First-principles data

## hexagonal WS₂ [P6₃/mmc, hexagonal], +1% (0001) biaxial strain
PBE+D3(BJ) results
strain normal to the (0001) plane: -0.311 %

## tetragonal Ca₄NSbBr₂ [I4̄m2, tetragonal], under an applied pressure of 2 GPa
revPBE+D3(BJ) results
theoretical band gap: 1.59 eV

## tetragonal K₂TaNbO₆ [P4mm, tetragonal], +2% (001) biaxial strain
revPBE results
remark: doubtful
hole mass (harmonic mean over directions): 1.585 m_e

## wurtzite AlN
DFT-PBEsol results
shear modulus (Hill average): 119.8 GPa
Young's modulus (Hill average): 300.0 GPa
elastic constant C11: 381.3 GPa
elastic constant C12: 137.7 GPa
elastic constant C13: 107.4 GPa
observed: shear modulus 131 GPa (ceramic, average over several tests, plate impact tests), Young's modulus 350 GPa (typical value), C11 390 GPa (wurtzite), C12 148.5 GPa (single crystal, ultrasonic pulse-echo), C13 100 GPa (wurtzite, 300 K)

## orthorhombic BaTiO₂S [Pmm2, orthorhombic]
DFT-PBE results
remark: doubtful
mean electron effective mass: 0.52 electron masses

## hexagonal Pd₆GeSi₂ [P6̄, hexagonal]
DFT-r2SCAN results
lattice constant a: 6.553 Å
lattice constant c: 3.503 Å
density: 9.782 g/cm³
mean distance to the nearest neighbour: 2.483 Å
shortest distance from Pd to its first shell of neighbours: 2.436 Å
longest distance from Pd to its first shell of neighbours: 2.950 Å

## rhombohedral ordered Ga₁.₅In₀.₅O₃ [R3, rhombohedral]
DFT-PBEsol results
formation energy: -1.86 eV per atom

## rhombohedral Sc₄Al₃N₇ [R3̄m, rhombohedral], -1% (0001) biaxial strain
DFT-r2SCAN results
hole mass (harmonic mean over directions): 0.450 m_e
energy relative to the unstrained cell: 3.886 meV/atom
mean in-plane stress, positive in tension: -5.931 GPa

## L12 Pd3Fe [Pm-3m], -1.2% biaxial strain in the (001) plane
PET-OMat-S (machine-learned potential) results
energy relative to the unstrained cell: 2.371 meV/atom
mean in-plane stress, positive in tension: -2.174 GPa

## rhombohedral RbBe₂BO₃F₂ [R32, rhombohedral]
WC results
theoretical smallest direct gap: 6.009 eV
observed: optical gap 7.75 eV (UV absorption edge)

## Mo2RuCo [P4/mmm], on the lattice of Ta2RuCo
DFT-PBEsol results
remark: without LO-TO splitting
highest zone-center phonon frequency: 181 cm⁻¹

## hexagonal Ba₃P [P6₃/mcm, hexagonal], under an applied pressure of 2 GPa
MACE-MPA-0 (machine-learned potential) results
volume: 47.6 Å³ per atom

## rhombohedral Pb₂Zn₂SeTe₃ [R3m, rhombohedral]
DFT-PBE results
mean electron effective mass: 0.45 electron masses

## trigonal Hf₃S₄Se₂ [P3̄m1, trigonal], +2% (0001) biaxial strain
SevenNet-0+D3(BJ) (machine-learned potential) results
volume: 22.7 Å³ per atom

## C11b WSi₂, (001) biaxial strain, ε∥ = -2.4%, ε⊥ = 0
DFT-PBE results
mean distance to the nearest neighbour: 2.585 Å
shortest distance from Si to its first shell of neighbours: 2.585 Å
longest distance from Si to its first shell of neighbours: 2.626 Å

## Ge2ZrHfO6 [P4/mmm]
DFT-PBE results
shear modulus (Hill average): 70.94 GPa
Young's modulus (Hill average): 186.0 GPa
elastic constant C11: 253.4 GPa
elastic constant C12: 155.7 GPa
elastic constant C13: 82.68 GPa

## tetragonal Cs₂Ge₂Cl₃I₃ [P4̄m2, tetragonal]
DFT-PBE results
mean electron effective mass: 0.18 electron masses

## Rh3Co2B2C2 [P63/mmc]
DFT-PBE results
largest spin moment on one atom: 0.000 μB

## orthorhombic ordered W₀.₅Mo₀.₅O₃ [Cmcm, orthorhombic], Cmcm configuration, 100% heteroatomic pairs
DFT-PBEsol results
remark: doubtful: the gap is so narrow that the bands may be inverted
hole mass (harmonic mean over directions): 2.414 m_e

## ordered Sn₀.₅Ge₀.₅S, nanosheet, fixed SnGeSe₂ cell
PBE0@PBE results
remark: doubtful
ionization potential: 5.50 eV

## tetragonal Fe₅Co₄Ni [P4/mmm, tetragonal], -1% (001) biaxial strain
EAM (force field) results
volume: 11.4 Å³ per atom

## monoclinic ordered Ge₀.₅Si₀.₅O₂ [C2, monoclinic], uniaxial [001] strain of +4.5%, laterally clamped
DFT-r2SCAN results
remark: doubtful
hole mass (harmonic mean over directions): 3.786 m_e

## monoclinic ordered W₀.₂₅Mo₀.₇₅N [P2/m, monoclinic], -1% strain applied along the [010] axis
DFT-PBEsol results
lattice constant a: 4.918 Å
lattice constant b: 2.807 Å
lattice constant c: 5.677 Å
density: 11.18 g/cm³
mean distance to the nearest neighbour: 2.157 Å
shortest distance from W to its first shell of neighbours: 2.154 Å

## rhombohedral SnTiO₂ [R3̄m, rhombohedral]
DFT-PBEsol results
volume: 16.6 Å³ per atom

## orthorhombic BaPbHf₂O₆ [Pmm2, orthorhombic]
MACE-MPA-0 (machine-learned potential) results
volume: 14.8 Å³ per atom

## tetragonal NbAs [I4₁md, tetragonal]
DFT-PBEsol results
elastic constant C44: 81.10 GPa
Poisson's ratio (Hill average): 0.280
longitudinal speed of sound in a polycrystal: 6.077 km/s
transverse speed of sound in a polycrystal: 3.362 km/s
elastic Debye temperature: 432.3 K
observed: Debye temperature 450 K (Weyl semimetal phase, single crystal, calorimetric, thermal relaxation calorimetry)

## cubic Lu₂Si₂O₇ [Fd3̄m, cubic], +0.5% strain applied along the [110] axis
MS2 results
remark: doubtful
hole mass (harmonic mean over directions): 1.329 m_e

## trigonal GeY₃SbS₇ [P3m1, trigonal]
rVV10 results
theoretical band gap: 1.09 eV

## rhombohedral KYS₂ [R3̄m, rhombohedral]
DFT-r2SCAN results
volume: 25.9 Å³ per atom
observed: volume 25.54 Å³/atom (293 K, diffraction)

## NiAs-type CrSb [P6₃/mmc, hexagonal], (101̄0) biaxial strain, ε∥ = +3.6%, ε⊥ = 0
DFT-PBEsol results
net magnetic moment: 1.41 μB per atom

## orthorhombic TaVSiGe [Pmm2, orthorhombic]
SevenNet-l3i5 (machine-learned potential) results
remark: doubtful: it relaxed to a cell whose proportions differ from the given one's by over 8%
volume: 15.6 Å³ per atom

## tetragonal ordered InAs₀.₅P₀.₅ [P4̄m2, tetragonal], +1.2% (001) biaxial strain
DFT-PBE results
remark: doubtful: so small a gap may close between the k-points
theoretical band gap: 0.04 eV